With DFT-PBEsol, we obtain for Br<sub>6</sub>PbSnTl<sub>2</sub> [R3, rhombohedral] a volume of 37 A^3/atom. Calculations on CaSe<sub>3</sub>Sn<sub>2</sub> [Immm, orthorhombic] with DFT-PBEsol yield a volume of 26 A^3/atom. In the lab, GaS (P63/mmc) shows a volume of 21.57 Å³/atom (diffraction). Calculations on beta-GaS with DFT (LDA) yield a volume of 21 A^3/atom. Calculations on NiPSe [P3m1, trigonal] with r2SCAN+rVV10 yield a volume of 16 A^3/atom. Calculations on BeCdGeOS<sub>3</sub> [P1, triclinic] ((010) in-plane biaxial strain of -2%) with MACE-MPA-0 (machine-learned potential) yield a volume of 19 A^3/atom. Calculations on Pt<sub>6</sub>TiZn [P4/mmm, tetragonal] with DFT-r2SCAN yield a volume of 15 A^3/atom. With r2SCAN+rVV10, we obtain for CdNbPd<sub>2</sub> [P4/mmm, tetragonal] a volume of 16 A^3/atom. With DFT-PBEsol, we obtain for PdPtRhZr [Pmmm, orthorhombic] a volume of 15 A^3/atom.